Q: What does HSE03 give for sodium arsenide (Na3As) (P6_3/mmc) (on the lattice of Na3Sb)?
A: The calculated smallest direct gap is 0.191 eV.

Task: estimate the LDA result for AlGa2P3 (P3m1).
Answer: calculated smallest direct gap 1.873 eV

Q: What does HSE06@PBE give for ReSr2LiO6 (Fm-3m) (on the lattice of LiBa2ReO6)?
A: The calculated smallest direct gap is 3.486 eV.

Task: estimate the PBE+D3(BJ) result for 4H-silicon carbide (+1% biaxial strain in the (10-10) plane).
Answer: calculated smallest direct gap 3.290 eV
When unstrained SiC (3C, F-43m) is measured, the smallest direct gap is 6.0 eV (298 K).

Q: What does HSE06@PBE give for SnGeSi2O8 (Immm)?
A: The calculated smallest direct gap is 4.408 eV.

Task: estimate the PBE+D3 result for AlGa4In3N8 (Pm).
Answer: calculated smallest direct gap 0.639 eV

Task: estimate the AM05 result for ScH2F (P4/mmm).
Answer: calculated smallest direct gap 2.062 eV

Task: estimate the HSEsol result for PbGeSi4N8 (Pm).
Answer: calculated smallest direct gap 2.980 eV

Q: What does HSE06@PBE give for beta-TaNO (P2_1/c)?
A: The calculated smallest direct gap is 3.518 eV.
Experiment gives TaNO (P21/c) a smallest direct gap of 2.67 eV (powder, optical).

Q: What does GGA-PBE give for Ba3BPO3 (P6_3/mmc) (+2% biaxial strain in the (0001) plane, other dimensions held)?
A: The calculated smallest direct gap is 1.768 eV.

Q: What does HSE06@PBE give for ordered Mg0.25Zn0.75O (Cm) (-0.5% uniaxial strain along [001])?
A: The calculated smallest direct gap is 3.122 eV.
Experimentally, Mg0.25Zn0.75O (alloy, wurtzite, P63mc) has a band gap of 3.8 eV (film, 300 K, optical absorption).

Task: estimate the r2SCAN+rVV10 result for HfGe2TiO8 (Pmm2).
Answer: calculated smallest direct gap 2.625 eV

Task: estimate the PBEsol+D3 result for ordered GaTe0.5Se0.5 (R3m) (-2.25% biaxial strain in the (0001) plane, other dimensions held).
Answer: calculated smallest direct gap 0.566 eV
In experiments on GaTe0.5Se0.5 (alloy, monoclinic, C2/m), the band gap is 1.8 eV (nanostructure, photoluminescence).

Task: estimate the AM05 result for LiAgS (Cmcm).
Answer: calculated smallest direct gap 2.137 eV

Task: estimate the LDA result for ScMgS2I (I-4m2) (on the lattice of MgScSe2I).
Answer: calculated smallest direct gap 1.819 eV

Task: estimate the GGA-PBEsol result for BST50 (BaSrTi2O6) (P4/mmm) (+4.5% shear strain between [110] and [001]).
Answer: calculated smallest direct gap 1.745 eV
Experiment gives BaSrTi2O6 (alloy, Pm-3m) a smallest direct gap of 3.96 eV (film, optical transmittance).

Task: estimate the HSE06@PBE result for AgAlSeTe (Cc).
Answer: calculated smallest direct gap 1.908 eV

Task: estimate the HSE result for SnTiPb2O6 (Pmm2).
Answer: calculated smallest direct gap 3.465 eV

Q: What does LDA give for Zn4GeSiO8 (P3m1)?
A: The calculated smallest direct gap is 1.896 eV.

Task: estimate the HSE06@PBE result for Cd3F2Br2Cl2 (Fmmm) (+1% uniaxial strain along [001], other dimensions held).
Answer: calculated smallest direct gap 3.310 eV

Task: estimate the r2SCAN+rVV10 result for Bi2OTe2 (P4/nmm).
Answer: calculated smallest direct gap 0.981 eV

Q: What does r2SCAN+rVV10 give for Al4PAs2Sb (Pmm2)?
A: The calculated smallest direct gap is 1.226 eV.

Q: What does PBE0@PBE give for ordered Hf0.75Zr0.25O2 (P1) (+1.5% biaxial strain in the (001) plane)?
A: The calculated smallest direct gap is 7.011 eV.

Q: What does LDA give for a sheet of Hf3TiSSe7 (+1% biaxial strain in its plane)?
A: The calculated smallest direct gap is 0.149 eV.